Simulation summary

Crystal; Symmetry; System; experiment; Functional; Remark; Highest zone-center phonon frequency [cm-1]
Ir2Si; P63/mmc, #194; under 5 GPa pressure; -; LDA; without LO-TO splitting; 383
CdZnSSe; P3m1; at 4 GPa; -; Stillinger-Weber (force field); without LO-TO splitting; 448
ScAl2N3; P3m1; -; -; GGA-PBEsol; without LO-TO splitting; 765
NiSb3; Im-3, #204; -; -; r²SCAN; without LO-TO splitting; 219
WGe2; I4/mmm, #139; biaxially strained by +1% in the (100) plane; -; GGA-PBEsol; without LO-TO splitting; 262
InPO4; I41/amd, #141; -; -; MACE-MPA-0+D3(BJ) (machine-learned potential); without LO-TO splitting; 1001
TaLaPb2O6; C2/m, #12; -; -; MACE-MPA-0+D3(BJ) (machine-learned potential); without LO-TO splitting; 730
wurtzite AlSb; -; -2.25% (10-10) biaxial strain, out-of-plane dimension fixed; unstrained AlSb (F-43m): highest zone-centre phonon = 319 cm⁻¹ (infrared reststrahlen reflectivity); GGA-PBEsol; without LO-TO splitting; 339
Ag3NO4; P-43n, #218; -; -; GGA-PBEsol; without LO-TO splitting; 810
ordered ZnSe0.25Te0.75; Pmm2, #25; -; -; GGA-PBEsol; without LO-TO splitting; 207
KCsS; F-43m, #216; -; -; PET-OMAD-S+D3(BJ) (machine-learned potential); without LO-TO splitting; 159
ordered Ca0.5Sr0.5F2; R-3m, #166; -; -; PET-MAD-S 1.6 (machine-learned potential); without LO-TO splitting; 321
Zn3CdSeTe3; Pmm2, #25; -; -; Stillinger-Weber (force field); without LO-TO splitting; 299
PtMo; P4/mmm, #123; -; -; GGA-PBE; without LO-TO splitting; 185
Cu3Co; R-3m, #166; -; -; EAM (force field); without LO-TO splitting; 290
SrHF; F-43m, #216; +1.5% (001) biaxial strain, out-of-plane dimension fixed; -; GGA-PBEsol; without LO-TO splitting; 810
AlCl3; C2/m; at 4 GPa; -; PBE+D3(BJ); without LO-TO splitting; 456
InTlCd4Sr2; R-3m, #166; -; -; PET-OMAD-S (machine-learned potential); without LO-TO splitting; 137
Cd2MgPAs; P3m1, #156; -; -; MACE-MPA-0 (machine-learned potential); without LO-TO splitting; 202
ordered Sn0.5Si0.5O2; P321, #150; -; -; MACE-MPA-0 (machine-learned potential); without LO-TO splitting; 1126
CoTi3Si4; Pm, #6; -; -; MACE-MPA-0 (machine-learned potential); without LO-TO splitting; 412
anti-Ruddlesden–Popper Ca4As2O; I4/mmm, #139; uniaxial [001] strain of -1%; -; MACE-MPA-0 (machine-learned potential); without LO-TO splitting; 395
ordered Mg0.75Zn0.25O; P4/mmm, #123; uniaxial [001] strain of -4.5%, laterally clamped; -; LDA; without LO-TO splitting; 695
GeNb2O6; R3, #146; -; -; MACE-MPA-0 (machine-learned potential); without LO-TO splitting; 902
TiHfPb2O6; Imm2, #44; -; -; MACE-MPA-0 (machine-learned potential); without LO-TO splitting; 766
vacancy-ordered double perovskite PtCs2Cl6; -; uniaxial [111] strain of +1%; unstrained PtCs2Cl6 (Fm-3m): highest zone-centre phonon = 335 cm⁻¹ (powder, Raman); GGA-PBEsol; without LO-TO splitting; 334
wurtzite InN; P63mc; +3% uniaxial strain along [0001]; InN (F-43m): highest zone-centre phonon = 457 cm⁻¹ (film, Raman scattering); vdW-DF-cx; without LO-TO splitting; 529
Al2YP; P6222, #180; -; -; PET-OMat-S (machine-learned potential); without LO-TO splitting; 446
Cr2Se3; R-3, #148; -; -; MACE-MPA-0 (machine-learned potential); without LO-TO splitting; 236
SnSi7; Amm2; -2% biaxial strain in the (001) plane; -; GFN1-xTB (tight binding); without LO-TO splitting; 476
ZnCdSeTe; P3m1, #156; uniaxial [1-100] strain of -1.5%; -; Stillinger-Weber (force field); without LO-TO splitting; 299
MoNi; P4/mmm, #123; -; -; SevenNet-0 (machine-learned potential); without LO-TO splitting; 219